First-principles data

Within DFT (PBE), BaMnSb2 (I4/mmm) (-1.2% biaxial strain in the (001) plane) (remark: not the ground state) is found to have an atomic volume of 30.6 Å^3/atom. Experimentally, unstrained BaMnSb2 (I4/mmm) has a volume of 31.22 Å³/atom (diffraction). Within vdW-DF, anatase hafnia (ε_biax = +0.5% in the (001) plane) is found to have a wavenumber of the lowest-lying optical phonon at the Brillouin zone centre (negative if imaginary) of 106.8 1/cm. Within DFT (PBEsol), 10H-silicon carbide (P3m1) is found to have an atomic volume of 10.4 Å^3/atom. As measured, SiC (P3m1) has a volume of 10.34 Å³/atom (diffraction). Within PBE+D3(BJ), 3R-MoSSe is found to have an atomic volume of 18.4 Å^3/atom. Within DFT-LDA, HfMoS₃Te (P3m1) is found to have a mean density of states in a window of roughly ±0.2 eV centred on EF of 0.598 states/eV per atom. ordered Mg₀.₅Zn₀.₅O (R3m) ((0001)-plane biaxial strain: +2.4%, cell clamped out of plane) was studied in revTPSS, where its calculated direct band gap equals 1.356 eV. In experiments on Mg0.5Zn0.5O (alloy, P63mc), the band gap is 4.5 eV (film). Within SevenNet-0 (machine-learned potential), the vanadium hafnium tantalum oxide VHf₂TaO₈ (Cmm2) is found to have a wavenumber of the lowest-lying optical phonon at the Brillouin zone centre (negative if imaginary) of 71.99 1/cm. Within PET-OMat-S (machine-learned potential), MnFe2Ni9 (Cmmm) is found to have a wavenumber of the lowest-lying optical phonon at the Brillouin zone centre (negative if imaginary) of 106.0 1/cm. Within r²SCAN+D3(BJ), ZrTiS₃Se (P3m1) (ε_[112̄0] = -1%, uniaxial) is found to have an atomic volume of 21.4 Å^3/atom. 1T-platinum diselenide (P3̄m1) (ε_biax = -2% in the (0001) plane) was studied in PBE+D3(BJ), where its atomic volume equals 19.5 Å^3/atom. In the lab, unstrained PtSe2 (P-3m1) shows a volume of 20.18 Å³/atom (diffraction). Within BLYP, ordered Sn₀.₃Ge₀.₄Si₀.₃ (Cm) (remark: doubtful: it includes the strain energy of another functional's geometry) is found to have an E_f of 0.14 eV/atom. STO (SrTiO₃) (R3m) (ε_biax = +2.25% in the (112̄0) plane) was studied in DFT (PBE) (remark: doubtful: the cells may differ in a second way, such as a distortion that only some of them made, so their differences needn't come from the stated change; without LO-TO splitting), where its highest-frequency Γ mode without LO–TO splitting equals 555 1/cm. In experiments on unstrained SrTiO3 (cubic perovskite, Pm-3m), the highest zone-centre phonon is 546 cm⁻¹ (earlier experimental reports). Ca2ZrRuO6 (C2/m) was studied in SevenNet-0 (machine-learned potential), where its GH equals 59.45 GPa, its isotropic Young's modulus in the Voigt–Reuss–Hill (VRH) scheme equals 158.1 GPa, its polycrystalline Poisson's ratio ν (Hill average) equals 0.330, its polycrystalline P-wave velocity equals 6.971 km/s, its isotropic aggregate VS equals 3.513 km/s and its Debye temperature from elastic constants equals 502.6 K. the titanium niobium tantalum silicide TiNb₂TaSi₄ (Pmm2) (uniaxially strained by +2% along [100], zero transverse strain) was studied in DFT (PBEsol), where its mean density of states in a window of roughly ±0.2 eV centred on EF equals 0.486 states/eV per atom, its total energy per atom referenced to zero strain equals 4.157 meV atom⁻¹ and its stress along the uniaxial loading direction (positive for tension) equals 4.324 GPa. thallium calcium chloride (TlCaCl₃) (Pm3̄m) was studied in DFT-LDA, where its mass density equals 4.194 g cm⁻³, its mean nearest-neighbour (NN) spacing equals 2.804 Å, its a equals 5.179 Å and its avg. NN distance at the Tl site (12 neighbors) equals 3.662 Å. Measurements on TlCaCl3 (phase not stated) find a density of 3.77 g/cm³. ordered Hf₀.₂₅Zr₀.₇₅O₂ (P4̄m2) (ε_[110] = -1%, uniaxial) was studied in DFT (PBEsol), where its total energy per atom referenced to zero strain equals 1.574 meV atom⁻¹ and its stress along the uniaxial loading direction (positive for tension) equals -4.408 GPa. YScN2 (P4/mmm) (+1% uniaxial strain along [110]) was studied in DFT (PBEsol) (remark: without LO-TO splitting), where its highest-frequency Γ mode without LO–TO splitting equals 526 1/cm. Co3Mn (Pm-3m) was studied in DFT (PBEsol), where its atomic volume equals 10.1 Å^3/atom. Within DFT (PBE), ordered ZnS₀.₅Se₀.₅ (P3m1) (ε_[112̄0] = +3%, uniaxial) is found to have an average transverse strain of -0.859 %. Within DFT (PBEsol), SrSi2 (P4132) is found to have a Debye temperature from elastic constants of 353.7 K. In experiments on SrSi2 (P4132), the Debye temperature is 380 K (polycrystal, from elastic constants, quoted from Hashimoto et al.). Fe (Im-3m) (spins alternating (110) planes) was studied in DFT-LDA (remark: doubtful: the cells may differ in a second way, such as a distortion that only some of them made, so their differences needn't come from the stated change), where its mean density of states in a window of roughly ±0.4 eV centred on EF equals 1.589 states/eV per atom, its highest spin moment of any atom equals 0.000 μB and its E − EFM (reference started ferromagnetic) equals -100.2 meV per Fe atom. In experiments on Fe (Im-3m), the ordered moment is 2.18 μB (for Fe, net of 3d and 4s parts, neutron diffraction). Al₃Ti₂N₃O₄ (I4̄m2) (under 8 GPa pressure) was studied in PET-OMAD-S (machine-learned potential), where its atomic volume equals 10.3 Å^3/atom. Within GW (G0W0 from PBE), ZnHgSSe (P3m1) (at 1.5 GPa) is found to have a calculated bandgap energy of 0.86 eV. the yttrium indium nitride YInN₂ (P3m1) was studied in HSE06 hybrid DFT, where its calculated bandgap energy equals 1.62 eV.